Calculated properties

DFT-HSE06 gives PtF₄ in Fdd2 a calculated smallest direct gap of 3.45 eV, a calculated band gap with SOC of 3.34 eV and a calculated lowest direct bandgap including spin-orbit interaction of 3.34 eV.

DFT-HSE06 predicts that MoRb₂IBr₅ in I4mm has a calculated smallest direct gap of 1.15 eV.

Measurements on In0.5Ga0.5N (alloy, wurtzite, P63mc) find a band gap of 1.75 eV (film, 295 K, optical absorption). GW (G0W0@r²SCAN) gives GaInN₂ in Pmc2₁ a calculated smallest direct gap of 1.65 eV, a QP weight at the VBM of 0.75, a CBM quasiparticle weight Z of 0.79, a calculated band gap with SOC of 1.65 eV and a calculated lowest direct bandgap including spin-orbit interaction of 1.65 eV.

DFT-HSE06 gives WLuO₄Cl in P1̄ a calculated smallest direct gap of 5.06 eV, a calculated band gap with SOC of 4.77 eV and a calculated lowest direct bandgap including spin-orbit interaction of 5.02 eV.

DFT-r2SCAN gives TiNbP₃O₁₂ in R3c a calculated smallest direct gap of 3.40 eV.

r²SCAN+rVV10 gives Rb3Sc3ZrSe8 in R-3m a calculated smallest direct gap of 1.35 eV.

DFT-HSE06 predicts that UNaRb₂F₈ in I4̄m2 has a calculated smallest direct gap of 3.40 eV.

DFT-HSE06 gives IrSi₃As₂ in P1 a calculated smallest direct gap of 1.48 eV, a calculated band gap with SOC of 1.02 eV and a calculated lowest direct bandgap including spin-orbit interaction of 1.38 eV.